{"compound": "Ir3Ti4", "space_group": "P-1, No. 2", "method": "r²SCAN+SOC", "density of states within about 0.4 eV of the Fermi level [states/eV per atom]": 0.748}
{"compound": "NiIrV6", "space_group": "Pm-3, No. 200", "system": "substitutional Cu impurity at the Ir site, 1 in every 4 substituted", "method": "HSE06", "substitution energy [eV]": 3.05}
{"compound": "PdAg8", "space_group": "I4/mmm", "method": "HISS", "density of states within about 0.4 eV of the Fermi level [states/eV per atom]": 0.170}
{"compound": "CoGa2Al6", "space_group": "P-62m", "method": "PBEsol", "bulk modulus [GPa]": 89}
{"compound": "CsBr3", "space_group": "R-3m", "system": "(11-20) surface, 12.8 Å film", "method": "HISS+SOC", "ionization potential [eV]": 7.40}
{"compound": "FeB-type titanium monosilicide", "method": "v2-sregTM", "density of states within about 0.4 eV of the Fermi level [states/eV per atom]": 0.397}
{"compound": "Sn2AuCo", "space_group": "P-3m1, No. 164", "method": "PBEsol", "formation energy [eV per atom]": -0.18}
{"compound": "Ru5Pt4", "space_group": "I4/mmm", "system": "(110) surface, 11.5 Å film", "method": "HISS", "work function [eV]": 5.04}
{"compound": "Pt2AsN3", "space_group": "P21, No. 4", "method": "PET-OMAD-S (machine-learned potential)", "bulk modulus [GPa]": 145}
{"compound": "Mo6Nb5Ti (001)", "space_group": "Immm, No. 71", "system": "20.3 Å thin film", "method": "vdW-DF3-opt2", "work function [eV]": 4.78}
{"compound": "Pd4La2Ge3As", "space_group": "P4mm, No. 99", "method": "rVV10", "density of states within about 0.4 eV of the Fermi level [states/eV per atom]": 0.525}
{"compound": "ordered Sr1.5Ca0.5Al2O5", "space_group": "P1, No. 1", "method": "PBEsol", "formation energy [eV per atom]": -3.05}
{"compound": "Pb3S2Se", "space_group": "P21/m, No. 11", "method": "PBEsol", "remark": "without LO-TO splitting", "highest zone-center phonon frequency [cm⁻¹]": 222}
{"compound": "Ga3NiBa", "space_group": "I4mm, No. 107", "method": "SevenNet-l3i5 (machine-learned potential)", "bulk modulus [GPa]": 55}
{"compound": "anti-ThCr2Si2-type BiLa2O2", "system": "substitutional Fe impurity at the Bi site, with 11.1% iron", "method": "PBEsol", "remark": "doubtful: the cells may differ in a second way, such as a distortion that only some of them made, so their differences needn't come from the stated change", "density of states within about 0.4 eV of the Fermi level [states/eV per atom]": 0.189, "spin polarisation near the Fermi level [%]": -28.70, "net spin moment of the cell [μB]": 2.076, "largest spin moment on one atom [μB]": 1.962}
{"compound": "Au9Mg2 (001)", "space_group": "C2/m, No. 12", "system": "6.2 Å thin film", "method": "SevenNet-0 (machine-learned potential)", "surface energy [J/m²]": 0.84}
{"compound": "RuZr6Te2", "space_group": "P31m, No. 157", "system": "substitutional Se impurity at the Te site, 1 in every 6 substituted", "method": "r²SCAN+SOC", "density of states within about 0.4 eV of the Fermi level [states/eV per atom]": 0.728}
{"compound": "hexagonal GeSb4Te7", "space_group": "P-3m1", "system": "Ni substituting for Ge, 1 in 4", "method": "PBEsol+DMFT", "largest lasting moment of a d shell in the paramagnet [μB]": 0.779, "largest instantaneous moment of a d shell [μB]": 1.014}
{"compound": "Au8In", "space_group": "I4/mmm", "method": "HISS", "volume [Å³ per atom]": 17.8}
{"compound": "SnAlMg14", "space_group": "P312, No. 149", "system": "neutral Mg monovacancy (next to 1 Al, 10 Mg and 1 Sn), 48 atoms per supercell, pure elements as reference", "method": "r2SCAN", "formation energy [eV]": 0.71}
{"compound": "ordered Cu2Te0.5Se2.5", "space_group": "Pmmn, No. 59", "system": "neutral Se monovacancy (next to 4 Cu), 40 atoms per supercell, pure elements as reference", "method": "r2SCAN", "formation energy [eV]": 0.80}
{"compound": "Pt14MoV", "space_group": "P4/mmm, No. 123", "system": "neutral H interstitial defect, 32 atoms per supercell, pure elements as reference", "method": "SevenNet-0 (machine-learned potential)", "formation energy [eV]": 0.52}
{"compound": "InZnY2", "space_group": "Fm-3m, No. 225", "method": "HSE06", "remark": "doubtful: it includes the strain energy of another functional's geometry", "formation energy [eV per atom]": -0.52}
{"compound": "In8Zn", "system": "(100) surface slab, ~10 Å thick ({110} of the parent cubic lattice), outermost In replaced by Hg", "method": "r2SCAN", "work function [eV]": 4.10}
{"compound": "cubic magnesium peroxide", "system": "substitutional Be impurity at the O site, with 6.25% beryllium", "method": "HSE06", "calculated widest gap near the Fermi level [eV]": 3.682, "calculated gap between filled and empty levels [eV]": 3.682, "experiment": "MgO2 (Pa-3): optical gap = 4.41 eV (nanostructure, UV-Vis absorption)"}
{"compound": "famatinite (Cu3SbS4)", "system": "substitutional Ge impurity at the S site, 1 in every 16 substituted", "method": "r²SCAN-L", "remark": "doubtful: it includes the strain energy of another functional's geometry", "substitution energy [eV]": 1.39}
{"compound": "RhSbSe", "space_group": "P213, No. 198", "system": "substitutional Sn impurity at the Sb site, 1 in every 16 substituted", "method": "r2SCAN", "lattice constant a [Å]": 6.224, "mean distance from the doped site to its 4 nearest neighbours [Å]": 2.648, "change in volume per atom [%]": 0.033}
{"compound": "SnSi4C (100)", "space_group": "Imm2, No. 44", "system": "7.1 Å thin film", "method": "PBEsol", "surface energy [J/m²]": 1.01}
{"compound": "PtRu5", "space_group": "P-62m, No. 189", "system": "substitutional Cu impurity at the Ru site (next to 3 Pt and 9 Ru), 1 in every 30 substituted", "method": "HSE06", "substitution energy [eV]": 1.03}
{"compound": "BiInNi2O6", "space_group": "R3", "system": "neutral Ni vacancy (site 1 of 2), 40-atom cell", "method": "r2SCAN", "density of states within about 0.4 eV of the Fermi level [states/eV per atom]": 0.349}
{"compound": "Ru3Sr2O8 (110)", "space_group": "C2/m, No. 12", "system": "5.4 Å thin film", "method": "HSE06", "remark": "doubtful: it includes the strain energy of another functional's geometry", "surface energy [J/m²]": 0.88}
{"compound": "Zn8MoTa3", "space_group": "P3m1, No. 156", "system": "neutral Zn monovacancy (site 2 of 4), 36 atoms per supercell, pure elements as reference", "method": "HSE06", "remark": "doubtful: it includes the strain energy of another functional's geometry", "formation energy [eV]": 2.01}